We ran r²SCAN+U on NiTeO3 [R-3, #148] and found that its V/N is 15 A^3/atom.
We ran r2SCAN meta-GGA on the Pt-Zr-In compound Pt2ZrIn [Fm-3m, #225] and found that its V/N is 18 A^3/atom.
Experiment gives CaCu2Si2 (I4/mmm) a volume of 16.32 Å³/atom (diffraction). We ran r2SCAN meta-GGA on CaCu2Si2 (calcium copper silicide) [I4/mmm, #139] and found that its V/N is 16 A^3/atom.
When Ti2ON [P4/mmm, #123] is calculated with r2SCAN meta-GGA, the V/N is 10 A^3/atom.
We ran GGA-PBEsol on spinel ZnGa2O4 [Fd-3m] and found that its V/N is 10 A^3/atom.
We ran r2SCAN meta-GGA on Zr3PtC (zirconium platinum carbide) [Cmcm, #63] and found that its V/N is 18 A^3/atom.
When ErBiO3 (erbium bismuth oxide) [Pnma, #62] is calculated with HSE06 hybrid DFT, the V/N is 15 A^3/atom.
We ran r2SCAN meta-GGA on BaGeTeO6 [P312, #149] and found that its V/N is 15 A^3/atom.
When LaZrIr [Cmcm] is calculated with r2SCAN meta-GGA, the V/N is 24 A^3/atom.
When the Rh-Cu-Ga compound RhCuGa2 [Fm-3m, #225] is calculated with r2SCAN meta-GGA, the V/N is 13 A^3/atom.
We ran r2SCAN meta-GGA on the Ce-Mn-Al compound CeMn4Al8 [I4/mmm, #139] and found that its V/N is 16 A^3/atom.
When Sc3Rh2Ga9 [Immm] is calculated with r2SCAN meta-GGA, the V/N is 16 A^3/atom.